Al2Ga2PAs3 [Amm2] by PET-OMAD-S (machine-learned potential) => volume 22.2 Å³/atom
Ru2PAs [Pmc21] by vdW-DF-cx => density of states within about 0.2 eV of the Fermi level 0.545 states/eV per atom
rock-salt indium nitride(001), d_slab = 11.6 Å by LDA => density of states within about 0.2 eV of the Fermi level 0.175 states/eV per atom
InGaAl4N6 [Cm] by LDA (remark: doubtful: it includes the strain energy of another functional's geometry) => energy of mixing from GaAl2N3 and InAl2N3 in the Cmc21 structure 12.13 meV/atom
W5Mo2C7 [Cm], neutral carbon vacancy (V_C) (site 6 of 7), supercell size: 42 atoms by PBE => density of states within about 0.4 eV of the Fermi level 0.212 states/eV per atom
Al2CTe(11-20) [R3m], d_slab = 5.4 Å by WC => ionization potential 4.20 eV
TiSi [Cmmm], (100) surface, 9.1 Å film by LDA (remark: doubtful: it includes the strain energy of another functional's geometry) => surface energy 2.02 J/m2
Al3PAs2 [P3m1], neutral phosphorus vacancy (V_P), 24-atom supercell under +1.2% (0001) biaxial strain ({111} of the parent cubic lattice), pure-element chemical potentials by LDA (remark: doubtful: it includes the strain energy of another functional's geometry) => formation energy 4.03 eV
SC16 gallium arsenide(110) [Pa-3], d_slab = 12.2 Å by PBEsol => ionization potential 4.60 eV [measured: GaAs (F-43m): ionisation energy 5.56 eV (single crystal, (110) face, cleaved surface, photoelectric yield)]
PtSTe, ultrathin sheet by r²SCAN (remark: doubtful) => electron effective mass 1.00 m_e
BiSi2NbO8 [I-4m2], vanadium atom occupying a silicon lattice site (site 1 of 2), 1 in every 6 substituted by PBE => net spin moment of the cell 1 μB, largest spin moment on one atom 0.270 μB
InGaSSe [R3m] by LDA (VWN) => electron effective mass 0.11 m_e
wurtzite gallium nitride(11-20), d_slab = 14.3 Å by PBE0@PBE => ionization potential 7.11 eV [measured: GaN (P63mc): ionisation energy 7.5 eV (p-type; sum of electron affinity and band gap)]
Y2In2Ga3AlN8 [Pm] by LDA => volume 13.6 Å³/atom
2H-TaS2 [P63/mmc], sheet, 1 layer by optB86b-vdW => work function 6.06 eV [measured: TaS2 (P63/mmc): work function 5.6 eV]
NaOH [Pbcm] by PBEsol+D3(BJ) => calculated widest gap near the Fermi level 3.382 eV, calculated gap between filled and empty levels 3.382 eV
mercury (Hg) [P6/mmm] by PBEsol (remark: doubtful) => density of states within about 0.4 eV of the Fermi level 0.266 states/eV per atom
SnSiGe2 [Pmn21] by MACE-MPA-0 (machine-learned potential) => formation energy 0.06 eV/atom
GeBi2Se2Te2 [R3m], sulfur atom occupying a selenium lattice site (S_Se) (next to 6 Bi), 1 in every 8 substituted by rev-vdW-DF2 => lattice constant a 4.225 Å, lattice constant c 40.29 Å, mean distance from the doped site to its 6 nearest neighbours 3.040 Å, change in volume per atom -0.639 %
LaMnSi2 [Cmcm], neutral silicon vacancy (V_Si) (3-fold site), supercell size: 32 atoms by vdW-DF => density of states within about 0.4 eV of the Fermi level 0.561 states/eV per atom, spin polarisation near the Fermi level -20.59 %, net spin moment of the cell 14.72 μB, largest spin moment on one atom 1.857 μB
ZrNb2CN2(001) [I4/mmm], d_slab = 13.3 Å by PBEsol => work function 3.07 eV
rock-salt tin selenide(001) [Fm-3m], d_slab = 6.0 Å by PBE (remark: doubtful: it includes the strain energy of another functional's geometry) => surface energy 0.16 J/m2
SrCoNiAs2 [I-4m2] by PBE => lattice constant a 4.028 Å, lattice constant c 11.41 Å, density 6.368 g/cm³, mean distance to the nearest neighbour 2.542 Å, shortest distance between two atoms 2.358 Å
BaSrZrTiO6 [Pmmm] by MACE-MPA-0+D3(BJ) (machine-learned potential) => formation energy -3.38 eV/atom
CrPAs [C2/m], (100) surface, 14.6 Å film by PBEsol (remark: doubtful) => surface energy 1.52 J/m2
GaAl2N3 [P3m1], neutral N vacancy (next to 1 Al and 3 Ga), 24-atom cell by PBEsol (remark: doubtful) => net spin moment of the cell 0.120 μB, largest spin moment on one atom 0.016 μB
Mg5ZnO6 [C2/m] by PBE => volume 9.7 Å³/atom
body-centered cubic lithium(110), d_slab = 9.7 Å by PBE => work function 3.26 eV [measured: Li (Im-3m): work function 2.93 eV]
HfZrVN3(11-20) [P3m1], d_slab = 9.5 Å by PBE (remark: doubtful) => mean distance to the nearest neighbour 2.070 Å, distance between the film's outermost nuclei 7.906 Å, shortest distance between two atoms 1.876 Å
SnGe3Si8 [P3m1] by HSE06 => calculated widest gap near the Fermi level 0.711 eV, calculated gap between filled and empty levels 0.711 eV
PdNiSi4 [R-3m] by r²SCAN => density of states within about 0.4 eV of the Fermi level 0.292 states/eV per atom
Ag2Cu, (0001) film, about 13 Å thick ({111} on the underlying cubic axes), with Au for the outermost Ag by r²SCAN => calculated band gap 0.00 eV